## rhombohedral RbLi2YCl6 (rubidium lithium yttrium chloride) (space group R-3), neutral Li vacancy (V_Li), supercell size: 40 atoms
DFT (r2SCAN) results
net spin magnetisation per cell: 0.999 μ_B
largest atomic spin magnetic moment: 0.083 μ_B

## orthorhombic COV2 (space group Cmcm)
DFT (r2SCAN) results
mean atomic volume: 9.1 Å³ per atom

## monoclinic Pt2S3Se3V (space group Cm)
r2SCAN+D3(BJ) results
E_f: -0.59 eV per atom

## 2H-BaNiO3 (space group P63/mmc), Pb substituting for Ni, 1 in 6
hybrid DFT (HSE06) results
unit-cell parameter a: 5.703 Å
lattice constant c: 4.964 Å
mean dopant–neighbour distance over the 6 closest atoms: 2.150 Å
volume change per atom: 6.123 %

## orthorhombic Sr-Pt-Cu-Ga compound SrPtCuGa2 (space group Cmme), Sn replacing Ga (Sn_Ga) (5-fold site), 1/12 substitution
BEEF-vdW results
near-Fermi-level density of states (DOS, window half-width ≈ 0.4 eV): 0.477 states/eV per atom

## Cu3Au-type CrPt3, Ag replacing Pt (Ag_Pt), 1/24 substitution
HSEsol results
near-Fermi-level density of states (DOS, window half-width ≈ 0.4 eV): 0.688 states/eV per atom
degree of spin polarisation around E_F: 28.86 %
net spin magnetisation per cell: 25.95 μ_B
largest atomic spin magnetic moment: 3.430 μ_B

## tetragonal Mn-Fe-Al compound MnFeAl2 (space group I-4m2), (100)-oriented surface, 7.2 Å thick film
PBEsol+DMFT results
calculated band gap: 0.00 eV

## tetragonal Ta4C5 (tantalum carbide) (space group I4/m)
mBEEF results
remark: doubtful: it includes the strain energy of another functional's geometry
E_f: -0.12 eV per atom

## lithium niobite (LiNbO2), B replacing O (B_O), 1/16 substitution
B3PW91 results
calculated largest eigenvalue gap in the neighborhood of the Fermi level: 0.283 eV
calculated energy gap between occupied and unoccupied states: 0.283 eV
net spin magnetisation per cell: 1 μ_B
largest atomic spin magnetic moment: 0.272 μ_B

## Mn2FePt2Ni7 (space group Cmmm), neutral Fe-on-Pt antisite, 24-atom cell, from the pure elements
PET-OMat-S (machine-learned potential) results
E_form: 0.80 eV

## AuInSn (space group F-43m), (110) surface, 11.7 Å film
DFT (r2SCAN) results
mean distance to the closest neighbouring atom: 2.826 Å
slab thickness between the outermost nuclei: 9.730 Å
minimum nearest-neighbour distance: 2.751 Å

## trigonal SrMgCu2Si2 (strontium magnesium copper silicide) (space group P-3m1), neutral H in an interstitial position (H_i), supercell size: 24 atoms
DFT (LDA) results
near-Fermi-level density of states (DOS, window half-width ≈ 0.4 eV): 0.362 states/eV per atom

## C14 Laves phase ScTc2 (space group P63/mmc), (10-10)-oriented surface, 13.5 Å thick film
DFT-PBEsol results
near-Fermi-level density of states (DOS, window half-width ≈ 0.2 eV): 0.995 states/eV per atom

## tetragonal Zr-Pd-In compound Zr3Pd12In (space group P4/mmm), Cd replacing Pd (Cd_Pd) (site 3 of 5), 1/24 substitution
r2SCAN+SOC results
remark: doubtful: the average over energy may be far from the value at the Fermi level itself, and can even change the other way
near-Fermi-level density of states (DOS, window half-width ≈ 0.4 eV): 0.344 states/eV per atom

## Ga2PSb (space group P1), neutral P-on-Ga antisite (site 5 of 6), 24-atom cell
hybrid DFT (HSE06) results
calculated energy gap between occupied and unoccupied states: 0.000 eV

## trigonal La3RhAl3Ge2 (lanthanum rhodium aluminum germanide) (space group P31m), neutral Ge on the Al site (Ge_Al), 27 atoms per supercell, pure elements as reference
SevenNet-l3i5 (machine-learned potential) results
E_form: 0.09 eV

## SrMgH4 (space group Cmc21)
DFT (LDA) results
calculated band gap: 2.38 eV

## triclinic Ag2BaSe3SnTe (space group P1), Fe replacing Sn (Fe_Sn), 1/4 substitution
DFT (r2SCAN) results
remark: doubtful: the moment doesn't fit the electron count, so bands are partly filled on this k-mesh
net spin magnetisation per cell: 4.856 μ_B
largest atomic spin magnetic moment: 3.681 μ_B

## CdZn3S3Se (space group Cm)
hybrid DFT (HSE06) results
calculated band gap: 2.62 eV

## monoclinic Nb-Mo-Pt-Al compound Nb5Mo7Pt2Al2 (space group Pm)
hybrid DFT (HSE06) results
near-Fermi-level density of states (DOS, window half-width ≈ 0.4 eV): 0.724 states/eV per atom

## tetragonal scheelite BiVO4 (space group I41/a), (101) surface, 4.7 Å film
HISS results
calculated E_g^dir: 5.114 eV

## NbS2 (space group P-6m2), As substituting for S (site 3 of 4), 1 in 24
r2SCAN+D3(BJ) results
ΔE_sub: 2.09 eV

## GeSe (space group P63/mmc)
PET-OMat-S (machine-learned potential) results
mean atomic volume: 22.8 Å³ per atom
measured: GeSe (Pnma): volume = 22.57 Å³/atom (diffraction)

## NaAcPb2Se3S (space group Imm2)
DFT (r2SCAN) results
electron band mass: 0.30 m_0